* MgN4Sc2Sn [I-42m, no. 121]: HSE12s bulk modulus 146 GPa
* H4PtSr2 [I4/mmm, no. 139]: hybrid DFT (HSE06) lattice constant a 3.837 Å, lattice constant c 14.05 Å, density 6.013 g/cm³, mean distance to the nearest neighbour 2.091 Å, shortest distance from Sr to its first shell of neighbours 2.421 Å, longest distance from Sr to its first shell of neighbours 2.740 Å
* O6PbSnTi2 [Amm2, no. 38], +2.4% isotropic strain within the (001) plane: DFT (r2SCAN) lowest optical phonon at the zone centre (negative if imaginary) 58.62 cm⁻¹, mean electronic relative permittivity 6.102, long-wavelength refractive index (mean over directions) 2.470
* NNbO2Sr [P4mm, no. 99]: DD-r2SCANH calculated band gap 3.41 eV [expt.: NNbO2Sr (alloy, I4/mcm): band gap = 1.9 eV (optical absorption edge)]
* LiSi2Y2 [P4/mbm, no. 127]: DFT (r2SCAN) density 3.714 g/cm³, mean distance to the nearest neighbour 2.703 Å, lattice constant a 7.158 Å, lattice constant c 4.205 Å, mean distance from the Li site to its 4 nearest neighbours 2.864 Å [expt.: a = 7.105, c = 4.144 Å]
* Ru2PtAl3 [P2/m]: PBEsol+DMFT largest lasting moment of a d shell in the paramagnet 0.000 μB, largest instantaneous moment of a d shell 1.356 μB, mass enhancement of the quasiparticles 1.087
* Al4As2GaP3 [R3m, no. 160]: DFT (r2SCAN) lowest optical phonon at the zone centre (negative if imaginary) 58.14 cm⁻¹
* AlGaPtRu [F-43m, no. 216]: DFT (r2SCAN) density 11.87 g/cm³, mean distance to the nearest neighbour 2.614 Å, lattice constant a 6.036 Å, mean distance from the Ga site to its 8 nearest neighbours 2.614 Å
* Ag2HfHgSTe3 [Cm, no. 8]: PET-OMAD-S (machine-learned potential) formation energy -0.29 eV per atom
* Mg3MoP4 [Pmn21, no. 31], uniaxial [100] strain of -0.5%: hybrid DFT (HSE06) longest distance from Mg to its first shell of neighbours 2.590 Å, mean transverse strain 0.195 %
* IrPdZr6 [I4/mmm, no. 139]: PET-OMat-S (machine-learned potential) bulk modulus 115 GPa
* hexagonal CdTe, +0.75% isotropic strain within the (11-20) plane: PBEsol+SOC calculated band gap 0.24 eV [expt.: CdTe (P63mc): band gap = 1.47 eV (film, UV-Vis absorption)]
* AlHfPd2 [P63/mmc, no. 194]: DFT (LDA) (remark: doubtful: it includes the strain energy of another functional's geometry) formation energy -0.86 eV per atom
* Li2H4O2BrI [Pmm2], -1% uniaxial strain along [001]: DFT (r2SCAN) (remark: without LO-TO splitting) highest zone-center phonon frequency 3580 cm⁻¹
* ordered Sc0.5Al0.5N [P4/mmm, no. 123], +0.8% isotropic strain within the (001) plane: DD-r2SCANH calculated band gap 1.86 eV
* Sr2Fe2OS2Cl2 [I4/mmm], +1% uniaxial strain along [001]: hybrid DFT (HSE06) net magnetic moment 0.89 μB per atom
* Hg7S3Te4 [Imm2, no. 44]: MACE-MPA-0 (machine-learned potential) formation energy -0.14 eV per atom
* AgInTe2 [I-42m, no. 121]: DFT-PBEsol bulk modulus 17 GPa [expt.: AgInTe2 (chalcopyrite, I-42d): bulk modulus = 29.6 GPa]
* Nb2PtNi [P4/mmm]: DFT (LDA) density of states within about 0.2 eV of the Fermi level 0.725 states/eV per atom
* MnCo [Pm-3m], +3.6% biaxial strain in the (110) plane: MEAM (force field) energy relative to the unstrained cell 22.00 meV/atom, mean in-plane stress, positive in tension 7.994 GPa
* HfZrAu2 [Pmmm]: DFT-PBEsol lattice constant a 3.027 Å, lattice constant b 4.000 Å, lattice constant c 6.209 Å, density 14.66 g/cm³, mean distance to the nearest neighbour 2.942 Å
* GeMg2Se4 [I-42m, no. 121]: MS-PBEl (remark: doubtful) hole mass (harmonic mean over directions) 1.537 m_e
* CHf2InTi [P4/mmm, no. 123]: PBEsol+DMFT largest lasting moment of a d shell in the paramagnet 0.312 μB, largest instantaneous moment of a d shell 1.609 μB, mass enhancement of the quasiparticles 1.220
* S3SiZn [R-3, no. 148]: DFT (r2SCAN) static dielectric constant 12.0